* Sc2O3 (scandium oxide) [I4/m], NSP calculation: r²SCAN volume 16.3 Å³ per atom [experiment: Sc2O3 (Ia-3): volume = 11.89 Å³/atom (296 K, diffraction)]
* Ag3VO4 [P213]: r²SCAN volume 14.1 Å³ per atom [experiment: Ag3VO4 (C2/c): volume = 14.58 Å³/atom (100 K, diffraction)]
* Sr2Y2Se5 [P21/m]: r²SCAN volume 28.7 Å³ per atom
* NaCdBi [Pnma]: r²SCAN volume 28.8 Å³ per atom
* Ag3Sn6As [P3]: r²SCAN volume 27.7 Å³ per atom
* chalcopyrite lithium indium diselenide: HSE volume 26.3 Å³ per atom
* CaYCuO3 [P21/m]: r²SCAN volume 14.9 Å³ per atom
* Sc2Mn3Fe [Cmcm]: r²SCAN volume 16.0 Å³ per atom
* Sc4Mg3Ag3 [P4mm]: r²SCAN volume 21.0 Å³ per atom
* CuNiFeKrS4 [P21/m]: r2SCAN+rVV10 volume 22.9 Å³ per atom
* Sn2SiTe6 [P-1]: r2SCAN+rVV10 volume 32.0 Å³ per atom
* In3Ti2N5 [P1]: r²SCAN volume 13.9 Å³ per atom
* Mg3RuO5 [Pmmm]: r²SCAN volume 12.0 Å³ per atom
* CrB-type ScSi [Cmcm]: r²SCAN volume 18.1 Å³ per atom
* InGe2Sb [I-42d]: r2SCAN+rVV10 volume 28.9 Å³ per atom
* Cu4MgO3 [Pm]: r²SCAN volume 10.6 Å³ per atom